DFT results

vdW-DF gives Ge₃Si₅C₅Sn₃ (space group P3m1) (+2% [11̄00] uniaxial strain) a theoretical bandgap of 0.00 eV.
PBE0 predicts that WMoSe3Te (space group P3m1) (-2.25% uniaxial strain along [11-20]) has a theoretical minimum vertical band gap of 1.977 eV.
PET-OMAD-S (machine-learned potential) predicts that In₃I₂Br (space group P6̄m2) has a cell volume per atom of 37.4 A^3/atom.
optB88-vdW predicts that CsRbSnBr₆ (space group F4̄3m) (using the CsRbSnI₆ cell parameters) has a bulk modulus B of 3 GPa.
DFT (PBE) gives 4H-Au (remark: doubtful) a Fermi velocity averaged over the Fermi surface of 12.48 10⁵ m/s.
MACE-MPA-0 (machine-learned potential) gives Mg₂SiMoO₇ (space group Cm) a shear modulus (VRH average) of 49.39 GPa, a Young's modulus E in the Hill approximation of 127.7 GPa, a VRH Poisson's ratio of 0.293, a polycrystalline P-wave velocity of 6.986 km/s, a shear sound speed (polycrystalline) of 3.782 km/s and a θD^el of 542.2 K.
rigid-ion Morse (force field) gives Li₈GeO₆ (space group R3̄) (biaxially strained by -0.8% in the (0001) plane) a cell volume per atom of 8.2 A^3/atom. Measurements on unstrained Li8GeO6 (P63cm) find a volume of 9.37 Å³/atom (diffraction).
r2SCAN meta-GGA gives Sr₂RuFeO₆ (space group Fm3̄m) a magnetization M of 0.80 μ_B/atom.